DFT results

monoclinic CoLa$_{7}$Pt$_{4}$ [Cm] | r2SCAN | Fermi-level density of states g(E$_{F}$) in the presence of SOC: 0.71 per eV per atom | atomization energy per atom with SOC: 5.17 eV/atom
NdNiGe3 [Cmmm] | r2SCAN | CIELAB lightness L*: 78 | color coordinate a*: 0.00 | b* value: 4 | C*: 4
NaLi2MnO4 [Pmn21] | r²SCAN+U | energy above hull (E$_{hull}$): 46 meV per atom | crystal density: 2.86 g/cm³
tetragonal HfMo$_{2}$Nb$_{3}$ [P4/mmm] | r2SCAN | partial DOS of Hf 5d states at E$_{F}$ per eV and Hf atom: 1.03 | partial DOS of Nb 4d states at E$_{F}$ per eV and Nb atom: 0.92 | partial DOS of Mo 4d states at E$_{F}$ per eV and Mo atom: 0.84
BaGa2(P2O7)2 [P-1] | r²SCAN shifted to the HSE06 gap | refractive index in the long-wavelength limit: 1.62 | ε$_{∞}$: 2.62 | n(589 nm): 1.63 | long-wavelength refractive-index anisotropy: 0.020 | birefringence at 589 nm: 0.021 | Abbe number V$_{d}$: 79
orthorhombic IrLa$_{4}$Ni$_{3}$ [Pmm2] | r2SCAN (remark: metallic, and in good metals electrons carry most of the heat) | carrier thermal conductivity at 300 K according to the Wiedemann–Franz law: 17 W/mK | bulk/shear modulus ratio: 4.16 | longitudinal acoustic velocity: 3.17 km/s | S-wave velocity V$_{S}$: 1.35 km/s | average elastic wave velocity v$_{m}$: 1.53 km/s | characteristic Debye temperature Θ: 160 K | glass limit of κ$_{lat}$: 0.40 W/mK
tetragonal Ca$_{4}$Cd$_{3}$In [I4/mmm] | r2SCAN | calculated VBM–CBM gap: 0.0 eV
monoclinic Cu$_{8}$Zn$_{3}$ [C2/m] | r2SCAN | stiffness coefficient c$_{46}$: 0.2 GPa
trigonal N$_{2}$Sn$_{3}$Sr$_{9}$ [P$\bar{3}$m1] | r2SCAN | electron occupation of the 5s subshell per tin atom: 1.7 | occupied Sn 5s band center relative to the Fermi level: -6.15 eV | electron occupation of the 5p subshell per tin atom: 4.3 | occupied Sn 5p band center relative to the Fermi level: -0.67 eV | electron occupation of the 2p subshell per nitrogen atom: 4.9 | occupied N 2p band center relative to the Fermi level: -1.54 eV
orthorhombic GeNbTa [Pnma] | r2SCAN | ε$_{2}$^inter(3 eV): 16 | ε$_{2}$^inter(5 eV): 11
AgMnSnSe4 [Imma] | r2SCAN | average Bader volume of Ag: 23.5 Å^3 | average Bader volume of Mn: 11.7 Å^3 | average Bader volume of Sn: 17.5 Å^3 | average Bader volume of Se: 29.4 Å^3
tetragonal AgFe$_{3}$Pd$_{12}$ [P4/mmm] | r2SCAN | calculated VBM–CBM gap: 0.0 eV
triclinic C$_{20}$H$_{34}$N$_{4}$O$_{8}$ [P$\bar{1}$] | r²SCAN+rVV10 | m*$_{DOS}$ (electrons): 7.2 m₀ | effective density of states for electrons at T = 300 K: 4.8e+20 cm⁻³ | energy difference between the first and second conduction bands: 0.99 eV | hole DOS mass m$_{dh}$: 20 m₀ | valence band effective density of states N$_{v}$ at 300 K: 2.3e+21 cm⁻³ | VB1–VB2 splitting: 0.00 eV
tetragonal Au$_{5}$Li$_{4}$ [I4/mmm] | r2SCAN | heat of formation: -0.5 eV/atom
orthorhombic CuNiSn$_{4}$Sr$_{2}$ [Amm2] | r2SCAN | partial DOS of Sr 4d states at E$_{F}$ per eV and Sr atom: 0.33 | partial DOS of Ni 3d states at E$_{F}$ per eV and Ni atom: 0.48 | partial DOS of Cu 3d states at E$_{F}$ per eV and Cu atom: 0.14 | partial DOS of Sn 5s states at E$_{F}$ per eV and Sn atom: 0.048 | partial DOS of Sn 5p states at E$_{F}$ per eV and Sn atom: 0.36
Fe2SiS4 [Pnma] | r2SCAN | volume per atom: 18 Å^3/atom [experiment: volume = 18.54 Å³/atom (diffraction)]